Calculated properties

According to MACE-MPA-0 (machine-learned potential), tetragonal ZrSiO$_4$ in P$\bar{4}$m2 has an average volume per atom of 10.6 Å³ per atom. As measured, ZrSiO4 (I41/amd) has a volume of 10.86 Å³/atom (diffraction).
At the PET-OMat-S+D3(BJ) (machine-learned potential) level, BiPSeTe2 in R3m shows a Voigt–Reuss–Hill shear modulus of 22.75 GPa, a Young's modulus (Voigt–Reuss–Hill average) of 58.42 GPa, an elastic tensor component C$_{11}$ of 82.47 GPa, an elastic tensor component C$_{12}$ of 26.28 GPa, an elastic tensor component C$_{13}$ of 31.61 GPa and an elastic tensor component C$_{33}$ of 63.51 GPa.
According to MACE-MPA-0 (machine-learned potential), triclinic yttrium scandium indium nitride (Y$_2$Sc$_2$InN$_5$) in P1 (P1-ordered, unlike-pair fraction 53%) has an average volume per atom of 13.1 Å³ per atom.
At the DFT-PBEsol level, Ti4CN3 in R-3m (+1.5% biaxial strain in the (0001) plane) shows a density of states within about 0.2 eV of the Fermi energy of 0.375 states/eV per atom, an E$_{strain}$ of 7.553 meV/atom and an average in-plane stress (tensile positive) of 8.515 GPa.